First-principles data

Task: estimate the DFT-HSE06 result for ZrPtS2Se2 (space group P3m1) (+2.25% shear strain between [0001] and [1-100]).
Answer: theoretical Eg^dir 1.184 eV

Task: estimate the TASK result for rock-salt SrS (space group Fm-3m) (at 1.5 GPa).
Answer: theoretical Eg^dir 4.442 eV
Experimentally, SrS (NaCl structure, Fm-3m) at ambient pressure has a smallest direct gap of 4.83 eV (2 K, at X).

Task: estimate the RPBE+U result for SnSiO4 (space group Cmmm).
Answer: theoretical Eg^dir 1.664 eV

Q: What does LAK give for Cd2Hg6S7Se (space group Cm)?
A: The theoretical Eg^dir is 0.321 eV.

Q: What does GW (G0W0 from LDA) give for CsCaI2Br (space group Pmmm) (+2% biaxial strain in the (001) plane)?
A: The theoretical Eg^dir is 5.460 eV.

Q: What does HSE06@PBE give for SrAl2ZrO6 (space group R32) (at 16 GPa)?
A: The theoretical Eg^dir is 5.718 eV.

Q: What does PBE+D3 give for LiAgCSe3 (space group Cc) (at 6 GPa)?
A: The theoretical Eg^dir is 1.256 eV.

Q: What does rev-vdW-DF2 give for ScBN2 (space group P3m1) (on the lattice of AlBN2)?
A: The theoretical Eg^dir is 2.024 eV.

Task: estimate the HSE06@PBE result for Hf3Si3N8 (space group R3).
Answer: theoretical Eg^dir 4.084 eV

Q: What does DFT-HSE06 give for Mg2Zn3Se2Te3 (space group R3m)?
A: The theoretical Eg^dir is 1.583 eV.

Task: estimate the DFT (LDA) result for InGaN2 (space group P-4m2) (+4.5% uniaxial strain along [001]).
Answer: theoretical Eg^dir 0.296 eV
In the lab, In0.5Ga0.5N (alloy, wurtzite, P63mc) shows a band gap of 1.75 eV (film, 295 K, optical absorption).

Task: estimate the HSEsol result for barium zirconium titanium oxide (Ba2ZrTiO6) (space group P4mm).
Answer: theoretical Eg^dir 3.926 eV

Task: estimate the DFT-HSE06 result for KCdCO3F (space group P-6m2).
Answer: theoretical Eg^dir 3.555 eV
Measurements on it find an optical gap of 5.11 eV (powder, diffuse reflectance).

Q: What does DFT-r2SCAN give for a two-dimensional (2D) nanosheet of WMoS2Se2 (+3.2% uniaxial strain along a shortest lattice vector)?
A: The theoretical Eg^dir is 1.492 eV.

Q: What does DFT-HSE06 give for layered perovskite LiLaTiO4 (-2.25% biaxial strain in the (001) plane, other dimensions held)?
A: The theoretical Eg^dir is 4.199 eV.

Q: What does HSE06@PBE give for ZrSi2O6 (space group C222) (-1% uniaxial strain along [010])?
A: The theoretical Eg^dir is 6.991 eV.